CH$_3$Cl in Cmc2$_1$ was studied in HSE06+D3, where its computed smallest direct gap equals 7.271 eV. SrCaCr2O8 in I-4m2 was studied in CAM-B3LYP+SOC, where its computed smallest direct gap equals 7.062 eV, its shear modulus (Hill average) equals 26.80 GPa, its Young's modulus (Hill average) equals 71.26 GPa, its elastic constant C11 equals 128.3 GPa, its elastic constant C12 equals 17.33 GPa and its elastic constant C13 equals 42.31 GPa. Within HSE06, HfTiO$_4$ in P4/nmm (same cell size and shape as HfZrO$_4$) is found to have a computed smallest direct gap of 2.667 eV. PdNb$_2$O$_6$ in C2/m was studied in LDA+U (remark: doubtful: the gap is so narrow that the bands may be crossed or inverted), where its computed smallest direct gap equals 0.215 eV. Rb$_6$O$_2$ClBr in Cmmm was studied in HSE06, where its computed smallest direct gap equals 1.762 eV. Within DSH, CO$_2$ in R$\bar{3}$c is found to have a computed smallest direct gap of 12.31 eV. C$_9$H$_6$AuClN$_3$PS$_3$ in P$\bar{1}$ was studied in LDA, where its computed smallest direct gap equals 3.114 eV. orthorhombic CsPbBr$_3$ ((010) plane strained biaxially by -0.5%) was studied in HSE06@PBE, where its computed smallest direct gap equals 3.776 eV. Within r2SCAN+D3(BJ), C15H15N3O2 in P-1 (at 1 GPa) is found to have a computed smallest direct gap of 1.513 eV. Na6Si2O7 in P2/c (+1% biaxial strain in the (001) plane) was studied in DD-r2SCANH, where its computed smallest direct gap equals 7.559 eV. Within SCAN+rVV10, La$_2$Zr$_2$O$_7$ in Fd$\bar{3}$m is found to have a computed smallest direct gap of 4.536 eV. Within evGW@r2SCAN, Sr3MoO6 in C2/m (at 5 GPa) is found to have a computed smallest direct gap of 4.875 eV and a median energy of the optical transitions of 10.30 eV. C$_4$H$_4$Cl$_2$HgN$_2$O in P2$_1$/c (external pressure of 1.5 GPa) was studied in LDA, where its computed smallest direct gap equals 2.950 eV. Within GGA-PBEsol, CdS$_2$O$_7$ in P$\bar{1}$ is found to have a computed smallest direct gap of 4.346 eV. SrTiF$_6$ in Fm$\bar{3}$m was studied in ωB97X, where its computed smallest direct gap equals 12.53 eV. Within HSE06, CdGa$_4$Sb$_4$S in R3m is found to have a computed smallest direct gap of 0.764 eV. Within LDA, CuGaSi$_2$O$_6$ in R3 ((0001) plane strained biaxially by +1%) is found to have a computed smallest direct gap of 0.804 eV. Zn$_5$HgSe$_3$Te$_3$ in P3m1 ([11$\bar{2}$0]–[1$\bar{1}$00] shear strain: +2.25%) was studied in HSE06, where its computed smallest direct gap equals 1.113 eV, its energy relative to the unstrained cell equals 0.977 meV/atom and its shear stress equals 0.505 GPa. Sr$_3$SiO in Pnma ([100]–[010] shear strain: +1.5%) was studied in HSE06, where its computed smallest direct gap equals 0.839 eV. As measured, Sr3SiO (Pnma) has an optical gap of 0.84 eV (from a Tauc plot for a direct gap, at room temperature, by diffuse reflectance, on a pressed powder). delafossite AgInO$_2$ ((11$\bar{2}$0) plane strained biaxially by -1%) was studied in GGA-PBEsol, where its computed smallest direct gap equals 1.068 eV. In the lab, unstrained AgInO2 (3-layer polytype, R-3m) shows a smallest direct gap of 3.0 eV (powder, diffuse reflectance). Within TASK, C$_{24}$H$_{16}$S$_2$ in P2$_1$ is found to have a computed smallest direct gap of 2.149 eV. Ge$_2$H$_{12}$B$_2$N$_2$ in P2$_1$/c (external pressure of 4 GPa) was studied in evGW0@PBEsol, where its computed smallest direct gap equals 5.571 eV. Within HSE12s, SrCaTe$_4$ in P4/nbm is found to have a computed smallest direct gap of 1.669 eV and a median energy of the optical transitions of 4.233 eV. Within DD-r2SCANH, alpha-tetrathiafulvalene (C6H4S4) in P21/c (at 4 GPa) is found to have a computed smallest direct gap of 2.300 eV. Within SOGGA11-X, cubic SrTiO3 in Pm-3m (+3% shear strain between [001] and [110]) is found to have a computed smallest direct gap of 5.722 eV and a median energy of the optical transitions of 10.73 eV. Measurements on unstrained SrTiO3 (cubic perovskite, Pm-3m) find a smallest direct gap of 3.75 eV. Within revM11, MgSn2Cl6 in C2/m is found to have a computed smallest direct gap of 9.072 eV. Hf2S3Te in C2/m (+2% uniaxial strain along [010]) was studied in LDA (remark: doubtful: the gap is so narrow that the bands may be crossed or inverted), where its computed smallest direct gap equals 0.234 eV. CuInSeS in P$\bar{4}$ was studied in M06, where its computed smallest direct gap equals 1.435 eV. When CuInSeS (alloy, I-42d) is measured, the band gap is 1.2 eV. Within HSE06, K$_8$NaLi$_3$Sb$_4$ in Imm2 is found to have a computed smallest direct gap of 1.074 eV. SrPbH$_2$O$_2$ClBr in P3m1 (uniaxial [11$\bar{2}$0] strain of +0.8%) was studied in GGA-PBEsol, where its computed smallest direct gap equals 3.596 eV. C$_8$H$_7$ClO$_2$Ru in P$\bar{1}$ (external pressure of 4 GPa) was studied in r2SCAN+D3(BJ), where its computed smallest direct gap equals 2.778 eV. Within HSE06+D3, C$_6$Br$_4$O$_6$Ru$_2$ in C2/m (external pressure of 8 GPa) is found to have a computed smallest direct gap of 3.397 eV.